First-principles data

ZrGeO4 [Cmmm], (010) surface plane, 13.5 Å thick layer by HSE06@PBE -> calculated energy band gap 3.01 eV
W2CSi [P63/mmc], neutral vacancy on the silicon sublattice, periodic cell with 32 atoms by PBE -> mean outward displacement of first-shell atoms from the defect site 0.021 Å, maximum host-atom displacement Δr_max 0.104 Å
ZrBrCl [P4/nmm], (100) surface plane, 7.0 Å thick layer by PBE -> electronic DOS in a window of about ±0.2 eV centered on the Fermi energy 0.840 states/eV per atom
Co2Ir [Immm] by revPBE (remark: doubtful: it includes the strain energy of another functional's geometry) -> E_form 0.11 eV/atom
ordered In0.75Al0.25P [P3m1], (11-20) surface plane, 6.1 Å thick layer by PBEsol -> electron affinity 4.38 eV
ordered InSb0.5As0.5 [P-4m2] by PBE -> highest Gamma-point phonon wavenumber of the calculated cell 186.9 cm^-1, energy of mixing ΔE_mix (reference states: InAs and InSb, both in space group F-43m) 21.19 meV atom⁻¹
GaAlInB5N8 [Pm] by PBEsol -> shear modulus (VRH average) 113.0 GPa, Hill-averaged Young's modulus 292.1 GPa, highest Gamma-point phonon wavenumber of the calculated cell 1217 cm^-1, Poisson's ratio (Hill) 0.293, longitudinal wave velocity of the polycrystalline aggregate 8.986 km/s, transverse sound velocity vt of the polycrystalline aggregate 4.865 km/s
Zn5Li [P-62m] by PET-MAD-S 1.6 (machine-learned potential) (remark: doubtful: the cell and its end members may not have kept one structure) -> mixing enthalpy (reference states: Li and Zn, both in space group P63/mmc) -148.6 meV atom⁻¹
Sr3As2O8 [R-3m] by HSEsol -> calculated max. energy gap near EF 6.021 eV, calculated HOMO-LUMO energy gap ΔEHL 6.021 eV
TiNbN2 [P3m1], (11-20) surface plane, 8.0 Å thick layer by PBE -> workfunction 3.52 eV
AlN, (10-10) surface plane, 13.5 Å thick layer by PBE0@PBE -> calculated Eg^dir 4.743 eV [experiment: bulk AlN (wurtzite, P63mc): band gap = 6.2 eV (300 K, direct)]
ScSbSeTe2, nanosheet by HSE06 -> ionisation energy 5.66 eV
R8 Si [R-3], (11-20) surface plane, slab thickness 11.7 Å, H-passivated by r2SCAN -> γ (relative to bulk and molecular H2) 0.063 J/m2
IrPtAl2 [P4/mmm], neutral Al-on-Pt antisite, 32-atom cell by r2SCAN+rVV10 -> electronic DOS in a window of about ±0.4 eV centered on the Fermi energy 0.256 states/eV per atom
CSi3 [P3m1], (11-20) surface plane, 5.1 Å thick layer by LDA -> electronic DOS in a window of about ±0.2 eV centered on the Fermi energy 0.475 states/eV per atom
r-BN, nanosheet, 2 layers thick by rev-vdW-DF2 -> harmonic average of the effective mass of holes over crystal directions 1.314 m_0
Mo2WTa2 [Fmmm] by PBEsol -> average volume per atom 16.3 Å³/atom
Ga2In3PAs4 [Cm], neutral vacancy on the gallium sublattice (site 1 of 2), periodic cell with 30 atoms by PBE -> mean outward displacement of first-shell atoms from the defect site -0.205 Å, maximum host-atom displacement Δr_max 0.575 Å
Cu4Pt, slab cut parallel to the (001) plane, film thickness ~13 Å, {110}-oriented with respect to the parent cubic axes, Ni in place of the outermost Cu by WC -> net magnetization 0.15 μB per atom
Al2PAs [Pmn21], (100) surface, 7.9 Å film by PBEsol -> E_surf 0.88 J/m2
Al2In2P3As [R3m], neutral vacancy on the indium sublattice (next to 4 P), periodic cell with 32 atoms by vdW-DF-cx -> calculated max. energy gap near EF 1.101 eV, calculated HOMO-LUMO energy gap ΔEHL 0.000 eV
GaAlP2 [P-4m2], Mg substituting for Ga, 1 in 8 by PBEsol (remark: doubtful) -> substitution energy 0.80 eV
SbNbS4 [P-6m2], phosphorus on the sulfur site (next to 3 Sb), 1 in every 16 substituted by PBE+D3(BJ) -> electronic DOS in a window of about ±0.4 eV centered on the Fermi energy 0.528 states/eV per atom
ReNCl4 [I4] by rev-vdW-DF2 -> lattice constant a 8.209 Å, unit cell dimension c 3.991 Å [experiment: a = 8.267, c = 4.051 Å (crystal structure determination)]